Formula & Symmetry & Case & Theory & Remark & Result & observed \\
\hline
LaCoGeN & P4/nmm & - & PBEsol & - & elastic modulus C33 270.9 GPa; elastic modulus C44 73.61 GPa; ν (Hill average) 0.296; longitudinal sound velocity v_l (polycrystalline) 5.597 km/s; isotropic aggregate V_S 3.012 km/s; Debye characteristic temperature from elastic data 401.5 K & - \\
laurionite-type SrHOI & - & (010) surface plane, 10.5 Å film & PBEsol & - & electron affinity χ 1.75 eV & - \\
GeSiO4 & I-4 & In substituting for Si, 12.5% In & PBEsol & - & net μ_spin per cell 1 μ_B; largest local spin magnetic moment μ_spin 0.150 μ_B & - \\
barium zirconium oxide & I4/mcm & substitutional Sn impurity at the Zr site (Sn_Zr), 1 in 8 & mBEEF & - & calculated maximum bandgap in the neighbourhood of the Fermi energy 4.102 eV; calculated energy of the lowest unoccupied state relative to the highest occupied state 4.102 eV & undoped BaZrO3 (perovskite, Pm-3m): band gap 5.0 eV (powder, optical spectroscopy) \\
ScIrAu₂ & P4/mmm & substitutional Ti impurity at the Sc site (Ti_Sc), 1 in 8 & r2SCAN+SOC & doubtful: it includes the strain energy of another functional's geometry & ΔE_sub 1.22 eV & - \\
GeSi₅C₅Sn & Pm & - & PBEsol & - & D(E) averaged from about 0.4 eV below to about 0.4 eV above E_F 0.087 states/eV per atom & - \\
WMo₂VTe₈ & Pmm2 & neutral Te vacancy (Vac_Te) (site 3 of 4), 24-atom cell & TASK & doubtful: the cell, or its vacuum, may be too small for this result & D(E) averaged from about 0.4 eV below to about 0.4 eV above E_F 0.262 states/eV per atom; spin polarisation near the Fermi level 14.28 %; net μ_spin per cell 1.455 μ_B; largest local spin magnetic moment μ_spin 2.152 μ_B & - \\
CuZn₃Ga & Cmcm & (110) surface plane, 8.1 Å film & r2SCAN & - & D(E) averaged from about 0.2 eV below to about 0.2 eV above E_F 0.293 states/eV per atom & - \\